Calculated properties

[r2SCAN+D3(BJ)] W2TaS6 (space group Cm), under uniaxial strain of +1.6% in the [010] direction: volume = 18 Å³/atom
[GGA-PBEsol] Li2InNaRb4Te4 (space group I-42m): volume = 35 Å³/atom
[GGA-PBEsol] Cd3BeS2Te2 (space group R3m): volume = 26 Å³/atom
[MEAM (force field)] Ni7V (space group P-6m2): volume = 12 Å³/atom
[GGA-PBEsol] MoW5N6 (space group P3m1), ε_biax = -1% in the (0001) plane: volume = 11 Å³/atom
[MACE-MPA-0 (machine-learned potential)] Ga4SbAs3 (space group Cm), +3% uniaxial strain along [001]: volume = 26 Å³/atom
[GGA-PBEsol] Bi2YInO6 (space group Pc), +1.2% biaxial strain in the (001) plane: volume = 15 Å³/atom
[r2SCAN+D3(BJ)] F (space group Pbca) (remark: doubtful: it relaxed to a cell whose proportions differ from the given one's by over 8%): volume = 14 Å³/atom
[r2SCAN+rVV10] Bi2CdS4 (space group R-3m): volume = 24 Å³/atom
[r²SCAN] Co2Pt5Zr (space group I4/mmm), ferromagnetic (110) sheets with alternating magnetization: volume = 15 Å³/atom
[LDA] PtTiTe4 (space group P2/m): volume = 25 Å³/atom
[r2SCAN+rVV10] Ge2BiSc3Te8 (space group Pm): volume = 30 Å³/atom
[HSE06] Cd4OS3 (space group Pmn21), under uniaxial strain of -1.5% in the [100] direction: volume = 23 Å³/atom
[rVV10] CuMn4Pt3 (space group I4/mmm), P = 15 GPa: volume = 13 Å³/atom
[GGA-PBEsol] Ru6PdPtSi4 (space group Pm): volume = 13 Å³/atom
[PET-MAD-S 1.6 (machine-learned potential)] Pt10CdIn (space group Cmmm), +1.6% biaxial strain in the (001) plane: volume = 16 Å³/atom
[HSE06] HgPb5SeTe5 (space group P3m1): volume = 33 Å³/atom
[r²SCAN] Al2Rh3Ir3 (space group Pmmm): volume = 14 Å³/atom
[Buckingham (force field)] anatase TiO2 (space group I41/amd), +1% biaxial strain in the (001) plane: volume = 11 Å³/atom; vs experiment: unstrained TiO2 (I41/amd): volume 11.35 Å³/atom (298 K, diffraction)
[r2SCAN+D3(BJ)] CO2 (carbon dioxide) (space group P42/mnm) (remark: doubtful: two programs disagree under rVV10): volume = 14 Å³/atom; vs experiment: CO2 (Pa-3): volume 14.82 Å³/atom (150 K, diffraction)
[rigid-ion Morse (force field)] ZnNiO2 (space group Pmmm): volume = 9 Å³/atom
[r2SCAN+rVV10] Ag2Mo2O7 (space group P-1), -1% biaxial strain in the (100) plane: volume = 13 Å³/atom; vs experiment: unstrained Ag2Mo2O7 (P-1): volume 13.36 Å³/atom (diffraction)
[PET-MAD-S 1.6 (machine-learned potential)] TiZnCl6 (space group Fm-3m): volume = 27 Å³/atom
[HSE06] Ni12AlP3 (space group P4/mmm), -0.8% biaxial strain in the (100) plane: volume = 10 Å³/atom
[WC] BiTe (space group Fm-3m): volume = 33 Å³/atom; vs experiment: volume 33.85 Å³/atom (diffraction)
[GGA-PBEsol] Sc2ZnAg2S5 (space group Cm): volume = 22 Å³/atom
[HSE06] In4AgCuNi6 (space group I4/mmm): volume = 14 Å³/atom
[MACE-MPA-0 (machine-learned potential)] CsInBiH (space group P3m1), -1% biaxial strain in the (0001) plane: volume = 34 Å³/atom
[vdW-DF-cx] GeP (germanium monophosphide) (space group P-3m1): volume = 20 Å³/atom; vs experiment: GeP (C2/m): volume 20.75 Å³/atom (90 K, diffraction)
[r2SCAN+D3(BJ)] C2H12F6N6Ti (space group C2/m), ε_biax = +2.4% in the (001) plane: volume = 10 Å³/atom
[SevenNet-0+D3(BJ) (machine-learned potential)] LiNO3 (lithium nitrate) (space group R-3c), under uniaxial strain of +0.5% in the [1-100] direction: volume = 10 Å³/atom
[PET-MAD-S 1.6 (machine-learned potential)] PtRu7 (space group Fmm2), under uniaxial strain of +1% in the [010] direction: volume = 14 Å³/atom